Q: What does rev-vdW-DF2 give for monoclinic BaSr5S2Te2Se2 (Pm)?
A: The calculated band gap is 1.79 eV.

Task: estimate the HSE06 hybrid DFT result for monoclinic BaTiO3 (barium titanium oxide) (C2/m).
Answer: calculated band gap 5.42 eV
In the lab, BaTiO3 (perovskite) shows a band gap of 3.2 eV (approximate, undoped).

Q: What does HSE12s give for hexagonal TiSe2 (titanium selenide) (P63/mmc)?
A: The calculated band gap is 0.00 eV.
Measurements on TiSe2 (1T, normal state (1x1x1), P-3m1) find a band gap of 0.08 eV (300 K, ARPES).

Task: estimate the r2SCAN meta-GGA result for the (10-10) surface of hexagonal Ti3Co2Au3 intermetallic (P-62m) (17.6 Å thin film).
Answer: calculated band gap 0.00 eV

Task: estimate the DFT (PBEsol) result for cubic Co3IrAl4 intermetallic (Im-3m).
Answer: calculated band gap 0.00 eV

Task: estimate the HISS result for a freestanding sheet of hexagonal WTe2 (tungsten telluride) (P-6m2) (3 monolayers).
Answer: calculated band gap 1.44 eV
Experiment gives WTe2 (1T') a band gap of 0.06 eV (monolayer, film, epitaxial, approximate, spin-orbit gap, STS and ARPES).

Task: estimate the HSE06 hybrid DFT result for the (110) surface of tetragonal LaSc2Ni intermetallic (P4/mmm) (6.9 Å thin film).
Answer: calculated band gap 0.00 eV

Q: What does HSE06 hybrid DFT give for the (100) surface of tetragonal Ti4MoIr3 intermetallic (I4/mmm) (4.4 Å thin film)?
A: The calculated band gap is 0.00 eV.

Task: estimate the HSE06 hybrid DFT result for the (100) surface of Zr2Ni2Sn (P42/mnm) (14.0 Å film).
Answer: calculated band gap 0.00 eV

Q: What does DFT-LDA give for the (101) surface of tetragonal Sc3NiZn2 intermetallic (P4/mmm) (12.3 Å thin film)?
A: The calculated band gap is 0.00 eV.

Q: What does SCAN give for double perovskite Ba2CoWO6?
A: The calculated band gap is 0.00 eV.
In the lab, it shows an optical gap of 2.32 eV (powder, surface photovoltage at room temperature).

Task: estimate the HSEsol result for the (100) surface of orthorhombic La3Al2Sn2 intermetallic (Immm) (4.4 Å thin film).
Answer: calculated band gap 0.00 eV

Task: estimate the HSE06 hybrid DFT result for Pb3Sn2Se2Te3 (R3m).
Answer: calculated band gap 0.57 eV

Task: estimate the HSE06 hybrid DFT result for NbWTi4Si2C8 (Pm).
Answer: calculated band gap 0.00 eV

Task: estimate the DFT (PBEsol) result for hexagonal ScNiSn intermetallic (P-62m).
Answer: calculated band gap 0.00 eV

Q: What does HSE06 hybrid DFT give for a hexagonal ordered Li3As0.5Sb0.5(11-20) slab (P-6m2) (6.7 Å thin film)?
A: The calculated band gap is 1.48 eV.